Simulation summary

9M-IrBaO3 / DFT-r2SCAN / volume 14.0 Å³/atom; vs experiment: IrBaO3 (Pm-3m): volume = 13.79 Å³/atom (diffraction)
Pa3NaO8 (R-3m) / r2SCAN+rVV10 / volume 13.5 Å³/atom
La3Ge5 (R32) / DFT-r2SCAN / volume 24.9 Å³/atom
VCuO4 (C2/c) / r2SCAN+U / volume 14.9 Å³/atom
In2CdGeN4 (Pc) / DFT-r2SCAN / volume 14.3 Å³/atom
rhombohedral RbGeI3 (R3m) / r2SCAN+rVV10 / volume 41.2 Å³/atom; vs experiment: RbGeI3 (Pm-3m): volume = 43.07 Å³/atom (diffraction)
CsFeSiO4 (Pna21) / r2SCAN+U / volume 17.4 Å³/atom
β-SnSe (Cmcm) / vdW-DF3-opt2 / volume 26.6 Å³/atom; vs experiment: SnSe (Fm-3m): volume = 27.27 Å³/atom (diffraction)
Hf9ScN12 (P2/m) / DFT-r2SCAN / volume 12.5 Å³/atom
Co2Mo3Si3 (Pm) / DFT-r2SCAN / volume 12.4 Å³/atom
FeReO5 (P4/n) / r2SCAN+U+rVV10 / volume 12.5 Å³/atom
InRh2Th (P63/mmc) / DFT-r2SCAN / volume 20.3 Å³/atom
CdCa4O5 (I4/m) / r2SCAN+rVV10 / volume 13.4 Å³/atom
Pt3BaP2 (C2/m) / DFT-r2SCAN / volume 20.3 Å³/atom
Al2FeLi3O6 (I-42d) / r2SCAN+U / volume 10.4 Å³/atom
Sn2MgCa2Li2Te6 (R-3m) / r2SCAN+rVV10 / volume 29.0 Å³/atom
Zr3GeO8 (P-43m) / DFT-r2SCAN / volume 10.8 Å³/atom; vs experiment: Zr3GeO8 (I-42m): volume = 10.91 Å³/atom (diffraction)
KSc8Co6Te2 (P4/mmm) / DFT-r2SCAN / volume 20.4 Å³/atom
W4CoNiB4 (Pmmm) / DFT-r2SCAN / volume 10.2 Å³/atom
Mo2Se3S4 (C2) / r2SCAN+rVV10 / volume 23.2 Å³/atom
LiSiAsTe (Pca21) / DFT-r2SCAN / volume 25.2 Å³/atom
Sc2Be4Zn3Mg3Na2Se14 (Pm) / HSEsol / volume 20.7 Å³/atom
Pd5Pb3 (Cmcm) / DFT-r2SCAN / volume 19.1 Å³/atom
SnZrCa2N4 (P2/c) / r2SCAN+D3 / volume 13.1 Å³/atom